- green phase BaYb₂CuO₅: revPBE+D3 magnetic moment 0.11 μB/atom
- KB3O5 (P21/c): LAK formation energy per atom -2.56 eV atom⁻¹; vs experiment: K2B6O10 (phase not stated): formation enthalpy -1107.4 kcal/mol (polycrystal, 298 K, solution calorimetry)
- Bi12SiO20 (I23), on the r2SCAN structure: B3LYP calculated energy gap 4.04 eV; vs experiment: band gap 3.25 eV (298 K)
- bcc Na: optB86b-vdW elastic stiffness c33 8.6 GPa, elastic stiffness c44 6.1 GPa, elastic stiffness c66 6.1 GPa; vs experiment: C44 4.19 GPa (cubic, single crystal, 299 K)
- C15 ZrZn₂: revTPSS longitudinal acoustic velocity (vL) 5.30 km s⁻¹, vT 3.04 km s⁻¹, Debye temperature (ΘD) 397 K; vs experiment: Debye temperature 327 K (cubic Laves phase, MgCu2 type, polycrystal, calorimetric, at 0 K, zero field)
- alunite (KAl₃(SO₄)₂(OH)₆): SCAN, Reuss's bound, as under hydrostatic pressure compression modulus 62 GPa
- ThOTe (P4/nmm, tetragonal): rVV10 formation energy per atom -2.72 eV atom⁻¹
- WCl₄ (C2/m, monoclinic): revTPSS μ_spin(W) 0.00 Bohr magnetons
- ZrI₃ (Pmmn, orthorhombic): hybrid DFT (HSE06) average volume per atom 46.5 Å³/atom; vs experiment: ZrI3 (P63/mcm): volume 37.78 Å³/atom (diffraction)
- mullite-type BiMn₂O₅: PBE0 calculated minimum direct band gap 3.66 eV; vs experiment: band gap 1.2 eV (approximate value)
- Heusler LiPd₂Ge (Fm-3m, cubic): rev-vdW-DF2 a-axis length 6.042 Å; vs experiment: a = 6.01 Å (Heusler (L2_1A type), X-ray diffraction)
- CdCl2-type NiCl₂: DFT (PBE) ε_inf 4.19